Calculations on BaBi2O4 (C2/m, monoclinic) (+2.4% biaxial strain in (100), no Poisson relaxation) with HSE06+D3(BJ) yield a calculated band gap of 3.71 eV.
In experiments on unstrained TeO3 (VF3-type rhombohedral (phase I, beta-TeO3), R-3c), the band gap is 3.25 eV (powder). With HSE06, we obtain for beta-tellurium trioxide (-3% (0001) biaxial strain) a calculated band gap of 3.13 eV.
With SevenNet-0 (machine-learned potential), we obtain for NbCo3Al2 (P4/mmm, tetragonal) a lowest Γ-point phonon frequency excluding acoustic modes (imaginary reported as negative) of 76.66 cm-1.
With r²SCAN, we obtain for LaPbSbO6 (P312, trigonal) (+1% (11-20) biaxial strain) a mean atomic volume of 15.1 Å³ per atom.